Calculated properties

thallium hexafluoroantimonate (R-3) by PET-MAD-S 1.6 (machine-learned potential) → formation energy -2.48 eV/atom
Pb2Fe2OS2F2 (I4/mmm), at a pressure of 4 GPa by PET-OMat-S (machine-learned potential) (remark: without LO-TO splitting) → highest zone-center phonon frequency 558 cm-1
Ca3EuSn8 (P-3m1) by r²SCAN → Poisson's ratio (Hill average) 0.279, longitudinal speed of sound in a polycrystal 3.534 km/s, transverse speed of sound in a polycrystal 1.956 km/s, elastic Debye temperature 207.3 K
CaPb3Ga4O10 (P1) by r²SCAN → transverse speed of sound in a polycrystal 2.491 km/s, elastic Debye temperature 350.5 K
TaRu5Al4 (P4/mmm) by PBEsol → density of states within about 0.2 eV of the Fermi level 0.593 states/eV per atom, shear modulus (Hill average) 117.5 GPa, Young's modulus (Hill average) 300.8 GPa, elastic constant C11 376.3 GPa, elastic constant C12 154.8 GPa, elastic constant C13 152.7 GPa
TiAgAu (I4mm) by LDA → calculated band gap 0.00 eV
HfZr2Rh6Ga3 (Immm) by PBEsol → volume 15.2 Å³/atom
ZrPtPdZn (Imm2) by PBEsol+SOC → density of states within about 0.2 eV of the Fermi level 0.582 states/eV per atom
tetragonal lead titanate (P4mm), under uniaxial strain of -0.75% in the [110] direction by SevenNet-l3i5+D3(BJ) (machine-learned potential) → volume 13.0 Å³/atom; vs measured: unstrained PbTiO3 (P4mm): volume = 12.66 Å³/atom (90 K, diffraction)
GaAl2P2Sb (Imm2) by HSE06 → calculated band gap 1.47 eV
BeZn3S3Se (R3m) by PBEsol → static dielectric constant 9.0
Cd4SSeTe2 (I-42m) by r²SCAN → volume 31.0 Å³/atom
AsCl2Br (P1) by HISS → calculated smallest direct gap 3.522 eV
Ti4CoCu3 (P4mm) by r²SCAN → lattice constant a 4.310 Å, lattice constant c 5.960 Å, density 6.617 g/cm³, mean distance to the nearest neighbour 2.526 Å
Ag2CaSnSe4 (I-42m) by HSE06 → calculated band gap 1.58 eV
Cd5NiO6 (C2/m) by r²SCAN+rVV10 → volume 12.2 Å³/atom
Ta2Ni (P4/nmm) by vdW-DF-cx (remark: doubtful: it includes the strain energy of another functional's geometry) → formation energy -0.15 eV/atom
scandium niobate (I4_1/a) by HSE06 → formation energy -3.19 eV/atom
NbTa3 (P4/mmm) by LDA → bulk modulus 210 GPa
CdPtSn2O6 (Cmmm), -1.5% uniaxial strain along [001] by PBEsol → calculated band gap 0.00 eV
InGa3P2Sb2 (P-4m2) by r²SCAN → volume 25.8 Å³/atom
SrBeSi2As4 (I-4) by HSE06 → calculated smallest direct gap 0.608 eV
SrTiSb (I4/mmm) by PBEsol → lowest optical phonon at the zone centre (negative if imaginary) 80.96 cm⁻¹
ZrCoAs (F-43m) by PET-OMat-S (machine-learned potential) → volume 16.6 Å³/atom
Sn2Zn2S2TeSe (Pm) by r²SCAN+rVV10 (remark: without LO-TO splitting) → highest zone-center phonon frequency 285 cm-1
lonsdaleite (C) (P63/mmc) by r²SCAN → density 3.518 g/cm³, mean distance to the nearest neighbour 1.538 Å, lattice constant a 2.505 Å, lattice constant c 4.172 Å, mean distance from the C site to its 4 nearest neighbours 1.544 Å; vs measured: a = 2.49, c = 4.144 Å (diffraction); C (phase not stated): density = 2250 kg/m³ (293 K, not diamond)
ScSbSe (P4/nmm), +4.5% uniaxial strain along [001] by HSE06 (remark: doubtful) → energy relative to the unstrained cell 13.46 meV/atom
RbLiGa2S4 (I-4), (100)-plane biaxial strain: +3% by TASK → calculated band gap 3.77 eV
PtAl3 (Cmcm) by HSE06 (remark: doubtful: it includes the strain energy of another functional's geometry) → formation energy -0.62 eV/atom
Li5CuO4 (C2/m), (100)-plane biaxial strain: -0.5% by MACE-MPA-0 (machine-learned potential) → volume 10.0 Å³/atom
Ga2AlB2Sb5 (R3m) by LDA → formation energy 0.24 eV/atom
SrPtZnAl2 (I4mm) by SevenNet-l3i5 (machine-learned potential) → bulk modulus 66 GPa